Calculated properties

rev-vdW-DF2 run on AgAuCl4 [C2/m], +1.5% uniaxial strain along [001] finished: average volume per atom = 26.3 Å3/atom; vs measured: unstrained AgAuCl4 (C2/c): volume = 24.88 Å³/atom (diffraction)
DFT-r2SCAN run on D019 Ti3Sn [P63/mmc], -1% biaxial strain in the (0001) plane finished: average volume per atom = 17.6 Å3/atom
SevenNet-l3i5 (machine-learned potential) run on Y2C electride [R-3m], +1.5% biaxial strain in the (10-10) plane finished: average volume per atom = 23.7 Å3/atom; vs measured: unstrained Y2C (R-3m): volume = 22.71 Å³/atom (diffraction)
CHGNet 0.3.0+D3(BJ) (machine-learned potential) run on In5Ga3As5Sb3 [R3m] (remark: doubtful: it relaxed to a cell whose proportions differ from the given one's by over 8%) finished: average volume per atom = 27.9 Å3/atom
SevenNet-l3i5 (machine-learned potential) run on tetragonal Cd-Dy compound Cd3Dy [I4/mmm, tetragonal], ε_[110] = -2.4%, uniaxial finished: average volume per atom = 23.2 Å3/atom
PET-OMat-S (machine-learned potential) run on rhombohedral Zr5Al2Si3 (zirconium aluminum silicide) [R-3m, rhombohedral] finished: average volume per atom = 20.8 Å3/atom
DFT-PBEsol run on orthorhombic Pt-Ni-Cd compound Pt3Ni3Cd2 [Pmmm, orthorhombic] finished: average volume per atom = 14.2 Å3/atom
WC run on hexagonal CaAuSb (calcium gold antimonide) [P63mc, hexagonal], biaxially strained by +2.4% in the (10-10) plane finished: average volume per atom = 24.4 Å3/atom; vs measured: unstrained CaAuSb (P63/mmc): volume = 23.85 Å³/atom (diffraction)
DFT-HSE06 run on Sc4CoCu2Ga [R-3m], -2.4% biaxial strain in the (10-10) plane finished: average volume per atom = 16.6 Å3/atom
r2SCAN+D3(BJ)-ATM run on triclinic C5H4N2O3S2 [P-1, triclinic], pressurized to 1 GPa finished: average volume per atom = 10.4 Å3/atom; vs measured: C5H4N2O3S2 (P-1) at ambient pressure: volume = 11.38 Å³/atom (293 K, diffraction)
DFT (LDA) run on orthorhombic manganese tetraboride (MnB4) [Immm, orthorhombic], 120° spiral magnetic order finished: average volume per atom = 7.0 Å3/atom; vs measured: MnB4 (C2/m): volume = 7.33 Å³/atom (diffraction)
DFT-PBEsol run on rhombohedral NaUSe4 (sodium uranium selenide) [R-3m, rhombohedral] finished: average volume per atom = 24.9 Å3/atom